{"compound": "PdTe₂", "space_group": "P3̄m1, #164", "method": "GGA-PBEsol", "V/N [Å3/atom]": 23.9, "measured": "volume = 23.90 Å³/atom (113 K, diffraction)"}
{"compound": "Pr₂TiCoO₆", "space_group": "Fm3̄m, #225", "method": "SevenNet-l3i5 (machine-learned potential)", "V/N [Å3/atom]": 12.1}
{"compound": "ordered Hf₀.₂₅Zr₀.₇₅N", "space_group": "Cmmm, #65", "system": "ε_biax = -1.6% in the (010) plane", "method": "GGA-PBE", "N(E) within ~0.2 eV of EF [states/eV per atom]": 0.331, "strain-induced change in total energy [meV/atom]": 12.76, "average in-plane stress (σxx + σyy)/2 (tensile > 0) [GPa]": -10.91}
{"compound": "TiCo₆Ge₃Si₃", "space_group": "P3m1, #156", "system": "ε_biax = -3% in the (0001) plane", "method": "GGA-PBEsol", "N(E) within ~0.4 eV of EF [states/eV per atom]": 0.716, "spin polarization P close to the Fermi level [%]": -0.66, "maximum atom-resolved spin moment [μ_B]": 0.162, "strain-induced change in total energy [meV/atom]": 28.68, "average in-plane stress (σxx + σyy)/2 (tensile > 0) [GPa]": -13.78}
{"compound": "CoNiSi₄", "space_group": "R3̄m, #166", "system": "ε_biax = -0.5% in the (101̄0) plane", "method": "GFN1-xTB (tight binding)", "V/N [Å3/atom]": 14.1}
{"compound": "K2NiF4-type Rb₂MnF₄", "method": "GGA-PBEsol", "density [g/cc]": 4.114, "average nearest-neighbour interatomic distance [Å]": 2.290, "lattice parameter a [Å]": 4.213, "unit-cell edge length c [Å]": 13.73, "average nearest-neighbor distance at the 9-coordinate Rb site [Å]": 2.924, "measured": "density = 3.987 g/cm³ (K2NiF4 type, X-ray density), a = 4.23 Å (K2NiF4 type, single crystal, 300 K, X-ray diffraction)"}
{"compound": "Zr₃C₂", "space_group": "P6₃/mmc, #194", "method": "r²SCAN", "density [g/cc]": 6.225, "average nearest-neighbour interatomic distance [Å]": 2.275, "lattice parameter a [Å]": 3.325, "unit-cell edge length c [Å]": 16.59, "average distance from the Zr site to the atoms in its nearest-neighbour shell [Å]": 2.317}
{"compound": "HfWCN", "space_group": "R3m, #160", "method": "r²SCAN", "E_f [eV per atom]": -0.82}
{"compound": "Pd₂Ni₂SiGe₃", "space_group": "Pm, #6", "system": "-1.5% [100] uniaxial strain", "method": "AM05", "N(E) within ~0.2 eV of EF [states/eV per atom]": 0.367}
{"compound": "RuVO₄", "space_group": "P2₁/c, #14", "system": "keeping the RuNbO₄ lattice", "method": "LAK", "N(E) within ~0.4 eV of EF [states/eV per atom]": 0.306, "spin polarization P close to the Fermi level [%]": -37.36, "maximum atom-resolved spin moment [μ_B]": 1.600}
{"compound": "SrPbZr₂O₆", "space_group": "P4/mmm, #123", "system": "keeping the SrPbTi₂O₆ lattice", "method": "SCAN", "remark": "doubtful", "electron band mass [m_0]": 0.84}
{"compound": "NaLiFeO₂", "space_group": "Cmc2₁, #36", "method": "PBE+U", "V/N [Å3/atom]": 12.6}
{"compound": "CdTiBi₂", "space_group": "R3̄m, #166", "method": "GGA-PBE", "N(E) within ~0.2 eV of EF [states/eV per atom]": 0.732, "mean Fermi velocity ⟨vF⟩ [10⁵ m/s]": 5.390}
{"compound": "YAlO3", "space_group": "Imma", "method": "GGA-PBE", "V/N [Å3/atom]": 10.4, "measured": "YAlO3 (P63/mmc): volume = 12.34 Å³/atom (diffraction)"}
{"compound": "Ba2NbTiO6", "space_group": "P4/mmm", "system": "+1% biaxial strain in the (110) plane", "method": "GGA-PBEsol", "V/N [Å3/atom]": 13.3}
{"compound": "W₂Mo₂S₇Se", "space_group": "Cm, #8", "method": "PBE+D3(BJ)", "E_f [eV per atom]": -0.95}
{"compound": "Li₂TaNbO₆", "space_group": "R3, #146", "method": "GGA-PBE", "remark": "doubtful", "electron band mass [m_0]": 1.24}
{"compound": "Ba₂RuTiO₆", "space_group": "P4/mmm, #123", "method": "GGA-PBE", "remark": "doubtful", "spin polarization P close to the Fermi level [%]": 18.34, "maximum atom-resolved spin moment [μ_B]": 0.476}
{"compound": "HfSSe", "system": "ultrathin sheet", "method": "r²SCAN", "ionization energy [eV]": 6.20}
{"compound": "GdAlO₃", "space_group": "R3̄c, #167", "system": "+2% [11̄00] uniaxial strain", "method": "GGA-PBE", "remark": "doubtful: the cells may differ in a second way, such as a distortion that only some of them made, so their differences needn't come from the stated change", "mh* (harmonic average over directions) [m_0]": 2.082, "strain-induced change in total energy [meV/atom]": 3.220, "uniaxial stress (tension positive) [GPa]": 5.488}
{"compound": "Sr₂TiHfO₆", "space_group": "Amm2, #38", "method": "MACE-MPA-0 (machine-learned potential)", "GH [GPa]": 78.67, "E_VRH [GPa]": 197.4, "Poisson's ratio (Hill)": 0.255, "vL (polycrystal) [km s⁻¹]": 6.236, "isotropic aggregate VS [km s⁻¹]": 3.577, "θD from elastic constants [K]": 497.6}
{"compound": "ordered AlP₀.₂₅As₀.₇₅", "space_group": "Amm2, #38", "system": "keeping the Ga₄PAs₃ lattice", "method": "GGA-PBE", "average nearest-neighbour interatomic distance [Å]": 2.441, "average nearest-neighbor distance at the 4-coordinate Al site [Å]": 2.463}
{"compound": "ZrTa2Si2Ge", "space_group": "Cmmm", "system": "at 15 GPa", "method": "MACE-MPA-0 (machine-learned potential)", "V/N [Å3/atom]": 15.6}
{"compound": "CrZrCN", "space_group": "P4/mmm", "method": "DFT-LDA", "remark": "not the ground state", "magnetization M [Bohr magnetons per atom]": 0.58}
{"compound": "Hg₃S₂Se", "space_group": "P31m, #157", "method": "Stillinger-Weber (force field)", "GH [GPa]": 22.25, "E_VRH [GPa]": 59.65, "C11 [GPa]": 93.80, "C12 [GPa]": 49.05, "C13 [GPa]": 44.31, "C33 [GPa]": 98.17}
{"compound": "ordered MoS₀.₅Se₁.₅", "system": "ultrathin sheet", "method": "Stillinger-Weber (force field)", "lowest zone-center optical phonon frequency (negative if imaginary) [cm-1]": 123.9}
{"compound": "TiSnO₄", "space_group": "Cmmm, #65", "method": "HSE", "calculated energy band gap [eV]": 3.33}
{"compound": "CaSO₄", "space_group": "F4̄3m, #216", "system": "-2% [111] uniaxial strain", "method": "RPBE", "lowest zone-center optical phonon frequency (negative if imaginary) [cm-1]": -47.45, "direction-averaged optical dielectric constant": 1.828, "long-wavelength index of refraction (isotropic average)": 1.352, "optical birefringence (extraordinary minus ordinary)": -0.003, "measured": "unstrained CaSO4 (anhydrite, Cmcm): electronic permittivity = 2.5 (polycrystal, at optical frequencies), size of the birefringence = 0.044 (single crystal, average value for the natural mineral); unstrained CaSO4 (anhydrite, orthorhombic): refractive index = 1.576 (at 589 nm)"}
{"compound": "AlNbO₄", "space_group": "P2/c, #13", "method": "GGA-PBEsol", "remark": "doubtful", "mh* (harmonic average over directions) [m_0]": 2.207}
{"compound": "wurtzite GaN", "method": "DFT-LDA", "V/N [Å3/atom]": 11.2, "measured": "volume = 11.52 Å³/atom (diffraction)"}
{"compound": "Sr2NbRuO6", "space_group": "P4/mbm", "method": "SevenNet-0 (machine-learned potential)", "Γ-point frequency of the computational cell's topmost phonon branch [cm-1]": 703.9, "energy difference ΔE with respect to the I4/m ordered configuration [meV/atom]": 17.75}
{"compound": "Pt₆Ge₂Si", "space_group": "P6̄, #174", "method": "r²SCAN", "remark": "doubtful: it includes the strain energy of another functional's geometry", "E_f [eV per atom]": -0.45}